[PET-OMat-S (machine-learned potential)] trigonal RbLaSnBr6 in P312, No. 149: volume per atom = 43.9 Å3/atom
[HSE12s] MgNiTh2N4 in Pmm2: volume per atom = 14.9 Å3/atom
[rVV10] solid hydrogen peroxide (HO) in P41212, No. 92, at 8 GPa: volume per atom = 6.4 Å3/atom; vs measured: HO (P41212) at ambient pressure: volume 8.24 Å³/atom (diffraction)
[TM] tetragonal LiAgSO4 in I-4, No. 82: volume per atom = 13.7 Å3/atom